DFT results

WC predicts that B_Si in HfSiC2 [R3m, #160] (1 in every 7 substituted) (remark: doubtful) has a cell spin magnetic moment of 0.000 μB and a largest local spin magnetic moment μ_spin of 0.000 μB.

PBE gives a (010) slab of ordered Zr0.5Ti0.5Si [Pmn2_1, #31] (13.5 Å thin film) a density of states within about 0.2 eV of the Fermi energy of 0.566 states/eV per atom.

PBE gives Ba2Sr2BiSb [Imm2, #44] (remark: doubtful: it includes the strain energy of another functional's geometry) an energy relative to the composition-weighted average of Ba4BiSb and Sr4BiSb in their I4mm forms of 15.38 meV per atom.

PBE+D3(BJ) gives SiSSe [P3m1, #156] an average electron effective mass of 0.32 m_e.

PBEsol gives a (110) slab of rock-salt KH (7.9 Å thin film) a surface formation energy of 0.3 J/m2.

PBE predicts that YNi3Rh2 [P6/mmm, #191] (remark: doubtful) has a formation energy from the elements of -0.3 eV per atom.

LDA gives a (100) slab of TiCoSi [Pnma, #62] (12.1 Å thin film) (remark: doubtful: it includes the strain energy of another functional's geometry) a surface formation energy of 3.1 J/m2.

SevenNet-0 (machine-learned potential) predicts that neutral O_i in Si [R-3m, #166] (32-atom supercell at -2% equibiaxial strain parallel to (111), pure elements as reservoirs) has a formation energy E_f of -2.5 eV.

r²SCAN predicts that O_N in HfZrN [Pmn2_1, #31] (1 in every 8 substituted) has a substitution energy of -1.7 eV.

r²SCAN gives alpha-Ga2O3 [R-3c, #167] an atomic volume of 10 A^3/atom. Measurements on Ga2O3 (C2/m) find a volume of 10.44 Å³/atom (273 K, diffraction).

PBE+D3 predicts that a (110) film of InAs (about 9 Å thick, with Sb for the outermost As) has an electron affinity χ of 3.7 eV.

PBE gives a (001) slab of reidite (ZrSiO4) [I4_1/a, #88] (10.5 Å thin film) (remark: doubtful: it includes the strain energy of another functional's geometry) a surface formation energy of 0.9 J/m2.

B3LYP predicts that neutral Vac_K in ordered KTa0.5Nb0.5O3 [Fm-3m, #225] (supercell of 40 atoms) (remark: doubtful) has a cell spin magnetic moment of 1 μB.

HSE06 predicts that neutral Si_i in Ge2SiN4 [P2_1/m, #11] (supercell of 28 atoms) (remark: doubtful) has a calculated largest eigenvalue gap in the neighborhood of the Fermi level of 1.765 eV.

HSE06 predicts that a neutral O vacancy (site 4 of 5) in Pb2TiSnO6 [Amm2] (30-atom cell) has a calculated largest eigenvalue gap in the neighborhood of the Fermi level of 2.527 eV and a calculated ε(lowest unoccupied) − ε(highest occupied) of 2.527 eV.

r²SCAN gives neutral Pt_Sb in half-Heusler MnPtSb (supercell of 24 atoms) an average displacement of first-nearest-neighbor atoms away from the defect site of 0.047 angstrom and a maximum atomic displacement in the host lattice of 0.090 angstrom.